Te4 V1 W1 in P-6m2, no. 187 / HSE06 / net magnetic moment: 0.17 μB per atom
Ni3 Ti1 in Pm-3m, no. 221, using the TiRh3 cell parameters / LDA / net magnetic moment: 0.00 μB per atom
Co1 Ga1 Mn2 in F-43m, no. 216, +1.2% equibiaxial strain in (001) / PBEsol+SOC / net magnetic moment: 1.82 μB per atom [lab value: unstrained Co1 Ga1 Mn2 (F-43m): saturation moment per atom 0.495 μB (polycrystal, 5 K, SQUID)]
Ag2 Ni5 Pd3 in C2, no. 5 / GAM / net magnetic moment: 0.42 μB per atom
Fe3 Ge1 in Pm-3m, no. 221, -1.6% equibiaxial strain in (001) / r2SCAN / net magnetic moment: 1.95 μB per atom [lab value: unstrained Fe3 Ge1 (cubic L1_2 (ε1), Pm-3m): saturation moment per atom 1.65 μB (0 K)]
Fe1 Ir2 Rh1 in I-4m2, no. 119, at p = 4 GPa / vdW-DF2 / net magnetic moment: 0.86 μB per atom
S5 Te1 V1 W2 in Cm, no. 8 / r2SCAN+D3(BJ) / net magnetic moment: 0.09 μB per atom
Ge2 Mn1 Se4 in R-3m, no. 166, at p = 2 GPa / rVV10 / net magnetic moment: 0.39 μB per atom
Ni7Cu in Fm-3m, on the lattice of Ni7Ag / SCAN / net magnetic moment: 0.63 μB per atom
Na1 Nd1 Se2 in R-3m, no. 166 / HSE06 / net magnetic moment: 0.75 μB per atom
B3 C1 Fe4 Y4 in I4mm, no. 107 / HSE06 / net magnetic moment: 0.63 μB per atom
CaMn2As2 in P-3m1 / PBEsol (remark: not the ground state) / net magnetic moment: 0.87 μB per atom
Ir1 Mn3 Sc2 in R-3m, no. 166 / PBEsol+SOC (remark: doubtful) / net magnetic moment: 0.18 μB per atom
Ca1 Ni4 O8 in R-3m, no. 166, +1% equibiaxial strain in (0001) / LDA / net magnetic moment: 0.14 μB per atom
Au1 Fe4 Zr1 in F-43m, no. 216 / LDA / net magnetic moment: 1.01 μB per atom
Pd3 Rh1 in I4/mmm, no. 139 / PBEsol (remark: doubtful: two programs disagree under PBEsol) / net magnetic moment: 0.28 μB per atom
Fe5 Mn3 in R32, no. 155 / r2SCAN+rVV10 / net magnetic moment: 3.04 μB per atom
VHgBr4 in C2/m / HSE06+D3(BJ) (remark: not the ground state) / net magnetic moment: 0.50 μB per atom
MnPd3 in Pm-3m, on the lattice of MnNi3 / LDA / net magnetic moment: 0.93 μB per atom
Co5 Ge1 in Amm2, no. 38 / HSE06 / net magnetic moment: 1.57 μB per atom
Ba4 Cu1 Fe1 O6 in C2/m, no. 12 / sX-LDA (remark: doubtful) / net magnetic moment: 0.26 μB per atom
Ba3NiO4 in R-3c, +1.2% uniaxial strain along [11-20] / r2SCAN / net magnetic moment: 0.25 μB per atom
Co1 Mn1 Ru1 Sn1 in Pmmm, no. 47 / r2SCAN / net magnetic moment: 1.15 μB per atom
W2RuNi in I4/mmm, on the lattice of W2RuPt / PBEsol / net magnetic moment: 0.00 μB per atom